First-principles data

- IrScCaSrO6 (F-43m, no. 216): vdW-DF2 magnetization M 0.0 Bohr magnetons per atom
- NiRu2 (P4/nmm, no. 129): DFT (LDA) mean density of states in a window of roughly ±0.2 eV centred on EF 1.283 states/eV per atom
- Ti4C3N (R-3m, no. 166), biaxially strained by +1.5% in the (0001) plane, cell otherwise fixed: GFN1-xTB (tight binding) strain energy 8.373 meV atom⁻¹, average in-plane stress (σxx + σyy)/2 (tensile > 0) 8.501 GPa
- Zr3O (P6_322, no. 182), +1.5% isotropic strain within the (10-10) plane: DFT-PBE (remark: doubtful: the average over energy may be far from the value at the Fermi level itself, and can even change the other way) mean density of states in a window of roughly ±0.2 eV centred on EF 0.730 states/eV per atom
- Hf2SrBaO6 (Fm-3m, no. 225), -0.5% isotropic strain within the (111) plane: HSE06@PBE theoretical minimum vertical band gap 5.367 eV
- SnTiPb2O6 (I4/m, no. 87): DFT-PBE E_form -1.9 eV atom⁻¹
- Au2SrO4 (I4_1/a, no. 88): PW91 theoretical minimum vertical band gap 1.426 eV
- InAlPAs (P3m1): DFT (LDA) frequency of the lowest Γ-point optical mode (negative values denote imaginary frequencies) 59.67 1/cm
- W4S5Se3 (Pm), Pm order with 35% unlike pairs: PBE+D3(BJ) energy relative to the Pm ordering with 45% unlike pairs 4.652 meV atom⁻¹
- Ti4Si3Ge (P2/m, no. 10): PET-MAD-S 1.6 (machine-learned potential) B0 129 GPa
- AlInMgO4 (R3m, no. 160): SevenNet-l3i5 (machine-learned potential) (remark: without LO-TO splitting) highest Γ-point phonon frequency 670 1/cm
- PtCs2C2 (P-3m1, no. 164): PET-MAD-S 1.6 (machine-learned potential) average volume per atom 29 Å³/atom [expt.: volume = 28.71 Å³/atom (diffraction)]
- δ-WN, [1-100] axis strained uniaxially by -0.5%: DFT-PBEsol frequency of the lowest Γ-point optical mode (negative values denote imaginary frequencies) 481.0 1/cm
- Cd3ScC (Pm-3m, no. 221): PET-OMat-S (machine-learned potential) E_form 0.8 eV atom⁻¹
- Mo2W2S3Te5 (Pm, no. 6), [100] axis strained uniaxially by -0.75%: DFT (LDA) theoretical minimum vertical band gap 0.923 eV
- Pt3Ru5 (Pmm2, no. 25): PET-OMAD-S (machine-learned potential) average volume per atom 14 Å³/atom